DFT results

- Ba2F2IBr [P4mm], 1 + 1 superlattice: GGA-PBE hole mass (harmonic mean over directions) 1.052 m_e
- CoNiSSe [P3m1], 1:1 superlattice: MACE-MPA-0 (machine-learned potential) highest zone-centre vibration of the computed cell 220.5 cm⁻¹
- ordered Al0.5Ga0.5As [P3m1], 4:4 superlattice: SevenNet-0+D3(BJ) (machine-learned potential) volume 22.9 Å³ per atom
- CsRbSe [P4/nmm], 1:1 superlattice: GGA-PBE (remark: doubtful) hole mass (harmonic mean over directions) 2.757 m_e
- Ni2SnBi [P-3m1], 4:4 superlattice: optB88-vdW volume 18.8 Å³ per atom
- AlInGa2Sb4 [Pm], 1:1 superlattice: GGA-PBEsol density 5.289 g/cm³, mean distance to the nearest neighbour 2.670 Å, lattice constant a 7.233 Å, lattice constant b 4.388 Å, lattice constant c 7.600 Å, β of the conventional cell 90.02 °
- In2Ga2P2SbAs [Pmm2], 2 + 2 superlattice: GGA-PBE density 4.907 g/cm³, mean distance to the nearest neighbour 2.523 Å, lattice constant a 4.182 Å, lattice constant b 4.235 Å, lattice constant c 23.99 Å, mean distance from As to its 4 nearest neighbours 2.583 Å
- ZnSiO3 [C2/m]: rigid-ion Morse (force field) (remark: doubtful: it relaxed to a cell whose proportions differ from the given one's by over 8%) volume 10.8 Å³ per atom; vs measured: ZnSiO3 (C2/c): volume 11.05 Å³/atom (diffraction)
- AuCu2 [P-3m1]: r²SCAN volume 13.9 Å³ per atom
- PtS2, nanosheet, bilayer, parallel stacking, S above subsurface S: r2SCAN+D3(BJ)+SOC ionization energy 6.01 eV
- NaBiTe2 [I41/amd]: r²SCAN calculated band gap 0.57 eV
- TaCuS2 [P63mc]: GGA-PBEsol (remark: doubtful: it includes the strain energy of another functional's geometry) formation energy -0.86 eV per atom